{"formula": "open-framework Si (Si24)", "sg": "Cmcm", "xc": "DFT-PBEsol", "volume [Å³ per atom]": 21.6, "lab value": "Si (Fd-3m): volume = 20.02 Å³/atom (298 K, diffraction)"}
{"formula": "LaScO3 (lanthanum scandate)", "sg": "P3m1", "xc": "hybrid DFT (HSE06)", "calculated smallest direct gap [eV]": 5.269, "lab value": "LaScO3 (Pnma): band gap = 6.0 eV (onset of optical conductivity)"}
{"formula": "CoNi3", "sg": "R-3m", "xc": "EAM (force field)", "bulk modulus [GPa]": 183}
{"formula": "Sc2YAl3O9", "sg": "Cmmm", "xc": "DFT-PBE", "volume [Å³ per atom]": 9.9}
{"formula": "Ga2SeTe2", "case": "2D sheet, on the lattice of Sb2SeTe2", "xc": "DFT-PBE", "mean distance to the nearest neighbour [Å]": 2.804, "height between the outermost atoms [Å]": 6.223, "mean distance from the Ga site to its 6 nearest neighbours [Å]": 2.912}
{"formula": "HfZrNbN3", "sg": "I4mm", "case": "-0.8% biaxial strain in the (001) plane", "xc": "DFT-PBE", "volume [Å³ per atom]": 11.4}
{"formula": "TiTaNbCo9", "sg": "P4mm", "case": "+2% biaxial strain in the (001) plane", "xc": "DFT-PBE", "density of states within about 0.4 eV of the Fermi level [states/eV per atom]": 1.243, "energy relative to the unstrained cell [meV/atom]": 9.875, "mean in-plane stress, positive in tension [GPa]": 6.513}
{"formula": "ordered BaZr0.5Ti0.5O3", "sg": "P4mm", "case": "+1% uniaxial strain along [100]", "xc": "DFT (LDA)", "remark": "without LO-TO splitting", "highest zone-center phonon [cm⁻¹]": 765}
{"formula": "VSeO4", "sg": "P21/c", "case": "spins alternating (010) planes", "xc": "DFT-PBEsol", "largest spin moment on one atom [μB]": 0.637, "energy relative to the ferromagnetic start [meV per V atom]": 1.08}
{"formula": "ordered SnS0.5Te0.5", "sg": "C2/m", "xc": "DFT-PBE", "formation energy [eV per atom]": -0.31}
{"formula": "ordered Ga0.6Al0.4As0.6Sb0.4", "sg": "I-4m2", "case": "at 3 GPa", "xc": "DFT-PBE", "lowest optical phonon at the zone centre (negative if imaginary) [cm⁻¹]": 47.24}
{"formula": "Ag2AlGaSe4", "sg": "I-4", "xc": "DFT-PBE", "volume [Å³ per atom]": 25.5}
{"formula": "hexagonal Co2Ge", "sg": "P63/mmc", "case": "at 20 GPa", "xc": "rev-vdW-DF2", "calculated band gap [eV]": 0.00, "lab value": "Co2Ge (hexagonal, P63/mmc) at ambient pressure: band gap = 0 eV (metallic, no gap)"}
{"formula": "WMoCo3Ru3", "sg": "P-6m2", "case": "at 5 GPa", "xc": "PET-OMAD-S (machine-learned potential)", "volume [Å³ per atom]": 12.4}
{"formula": "Nb3AlC2", "sg": "P63/mmc", "case": "-1.5% uniaxial strain along [0001]", "xc": "DFT-PBEsol", "mean transverse strain [%]": 0.401}
{"formula": "ordered Ta0.75Nb0.25C", "sg": "Cmmm", "case": "-3% uniaxial strain along [001]", "xc": "PET-OMat-S (machine-learned potential)", "volume [Å³ per atom]": 11.1}